Simulation summary

Calculations on TiCoGe (P-62m) (at 2.5 GPa) with r2SCAN yield a volume of 13.4 Å³/atom. With MACE-MPA-0 (machine-learned potential), we obtain for CoZn₂Ge (P6₃/mmc) a lowest optical phonon at the zone centre (negative if imaginary) of 92.12 cm⁻¹. With HSE06, we obtain for CrIr7 (Fm-3m) a bulk modulus of 354 GPa. Calculations on Al₂CS (R-3m) with LAK (remark: doubtful: it includes the strain energy of another functional's geometry) yield a formation energy of -0.43 eV/atom. With r2SCAN, we obtain for PbIn₂O₄ (Fd-3m) an electron effective mass of 1.24 m_e. With SevenNet-l3i5 (machine-learned potential), we obtain for Ba2ZrTaO6 (Fm-3m) a volume of 14.8 Å³/atom. With r2SCAN, we obtain for AgCu₃Au₃In (P-6m2) (under 3 GPa pressure) a change in volume of -2.129 %. Calculations on ordered CdS₀.₅Se₀.₅ (R-3m) (+1.5% shear, axes [1-100] and [11-20]) with r2SCAN yield a computed band gap of 0.17 eV. Calculations on BeAg₂PbS₄ (I-42m) with HSE06 (remark: doubtful: it includes the strain energy of another functional's geometry) yield a formation energy of -0.35 eV/atom. Calculations on FeCo₂Pt (P4/mmm) with EAM (force field) yield an elastic constant C44 of 88.28 GPa, a Poisson's ratio (Hill average) of 0.378, a longitudinal speed of sound in a polycrystal of 4.375 km/s, a transverse speed of sound in a polycrystal of 1.937 km/s and an elastic Debye temperature of 285.3 K. With r2SCAN, we obtain for Nb₆Ga₂C (I4/mmm) a computed band gap of 0.00 eV. Calculations on Ti5TaPt6 (Cmmm) with PBEsol yield a density of states within about 0.4 eV of the Fermi level of 0.884 states/eV per atom. With r2SCAN+SOC, we obtain for Ba₃Mg₃In₂Ga (P-62m) a volume of 32.7 Å³/atom. Calculations on HfPtSe4 (P1) with LDA yield a hole mass (harmonic mean over directions) of 0.598 m_e. With PBEsol, we obtain for Ba₃GeTe₄ (P4/mmm) an onset of strong absorption (10 per μm) of 1.258 eV, a reflectance at 589 nm of 26.22 %, a refractive index at 589 nm of 2.679, an extinction coefficient at 589 nm of 0.995, a refractive index at 193 nm of 1.416 and a lowest optical phonon at the zone centre (negative if imaginary) of -128.2 cm⁻¹. Calculations on 4H-Ge (P63/mmc) (+1% uniaxial strain along [0001]) with PET-MAD-S 1.6 (machine-learned potential) yield an energy relative to the unstrained cell of 0.918 meV/atom and a uniaxial stress, positive in tension of 1.214 GPa. With LDA, we obtain for Ba₂TiSnS₆ (P4mm) ((001) plane strained biaxially by -0.8%) (remark: doubtful: it relaxed to a cell whose proportions differ from the given one's by over 8%) a density of states within about 0.2 eV of the Fermi level of 0.298 states/eV per atom, an energy relative to the unstrained cell of 0.724 meV/atom and a mean in-plane stress, positive in tension of -0.644 GPa. Calculations on La2Pt2SiGe3 (Amm2) (-3% uniaxial strain along [001]) with PBEsol yield a volume of 20.2 Å³/atom. Calculations on Si2GeC3 (Cm) (-0.8% biaxial strain in the (100) plane) with PBEsol yield a volume of 10.8 Å³/atom. With WC, we obtain for PbFe₂F₆ (P-31m) a magnetic moment of 0.89 μB/atom. Calculations on Mg3S2Te (P63mc) with SevenNet-0 (machine-learned potential) yield a volume of 26.5 Å³/atom. With DD-r2SCANH, we obtain for RuO4 (C2/c) (+2% biaxial strain in the (001) plane) a computed smallest direct gap of 4.861 eV. Calculations on La₄Ni₄Ge₂AsP (Imm2) (+0.8% [010] uniaxial strain) with r2SCAN yield a lattice constant a of 4.097 Å, a lattice constant b of 16.94 Å, a lattice constant c of 7.125 Å, a density of 6.996 g/cm³, a mean distance to the nearest neighbour of 2.603 Å and a shortest distance from P to its first shell of neighbours of 2.288 Å. With HSE06, we obtain for TiIr₄Ge₃ (I4/mmm) a lowest optical phonon at the zone centre (negative if imaginary) of -101.0 cm⁻¹. With LDA, we obtain for Sc₂Ge₂O₅ (P-3m1) a reflectance at 589 nm of 24.95 %, a refractive index at 589 nm of 2.944, an extinction coefficient at 589 nm of 0.370, a refractive index at 193 nm of 1.984 and an extinction coefficient at 193 nm of 1.960. Calculations on TaFe2 (Fd-3m) with PBEsol yield a computed band gap of 0.00 eV. In experiments on TaFe2 (P63/mmc), the band gap is 0 eV (metallic, no gap). Calculations on Pb₂TcO₄ (I4/mmm) with PBEsol yield a density of states within about 0.2 eV of the Fermi level of 0.305 states/eV per atom. With r2SCANh, we obtain for Sr₂Pb₄O₄BrCl₃ (P1) ((001) plane strained biaxially by -3%) a computed smallest direct gap of 3.254 eV. Calculations on Ba₅Hf₄O₁₃ (I4/mmm) (+2% [001] uniaxial strain) with r2SCAN yield a lattice constant a of 4.146 Å, a lattice constant c of 39.20 Å, a density of 7.928 g/cm³, a mean distance to the nearest neighbour of 2.261 Å, a shortest distance from Hf to its first shell of neighbours of 2.073 Å and a longest distance from Hf to its first shell of neighbours of 2.142 Å. Calculations on Ba₂CoB₂O₆ (R-3m) with SCAN (remark: doubtful: the average over energy may be far from the value at the Fermi level itself, and can even change the other way) yield a density of states within about 0.4 eV of the Fermi level of 0.250 states/eV per atom. Calculations on ZrV₂Se₄Te₂ (P3m1) (ferromagnetic) with HSE06 yield a largest spin moment on one atom of 1.804 μB. With revTPSS, we obtain for RaSnF₆ (R-3) a formation energy of -3.10 eV/atom.